DFT results

In experiments on unstrained Ge3N4 (Fd-3m), the highest zone-centre phonon is 856 cm⁻¹ (powder, Raman spectroscopy). According to PET-MAD-S 1.6 (machine-learned potential), cubic spinel germanium nitride (+1.5% biaxial strain in the (001) plane) (remark: without LO-TO splitting) has a top optical phonon of 825 cm-1. At the PET-OMAD-S (machine-learned potential) level, trigonal Al2 As6 Ga1 In3 [P3m1] (remark: without LO-TO splitting) shows a top optical phonon of 353 cm-1. At the PET-OMat-S (machine-learned potential) level, In2AlAsSb2 [P3m1] (+2% biaxial strain in the (0001) plane) (remark: without LO-TO splitting) shows a top optical phonon of 295 cm-1. According to PBE+D3(BJ), orthorhombic Bi1 I2 S2 Sb1 [Pmn2<sub>1</sub>] (+1% uniaxial strain along [100]) (remark: without LO-TO splitting) has a top optical phonon of 310 cm-1. According to PBEsol, tetragonal hafnium titanate (HfTiO<sub>4</sub>) [I-4m2] (-2.4% biaxial strain in the (001) plane, other dimensions held) (remark: without LO-TO splitting) has a top optical phonon of 758 cm-1. When unstrained CuAlO2 (delafossite 3R, R-3m) is measured, the highest zone-centre phonon is 773 cm⁻¹ (powder, 300 K, Raman spectroscopy). At the PBEsol level, 2H-copper aluminum oxide (-3.6% biaxial strain in the (0001) plane) (remark: without LO-TO splitting) shows a top optical phonon of 881 cm-1. According to PBE, tetragonal Ba2 O6 Ta1 Ti1 [P4/mmm] (remark: without LO-TO splitting) has a top optical phonon of 581 cm-1. According to LDA, monoclinic S2 Sn1 Zn1 [Pm] (remark: without LO-TO splitting) has a top optical phonon of 337 cm-1.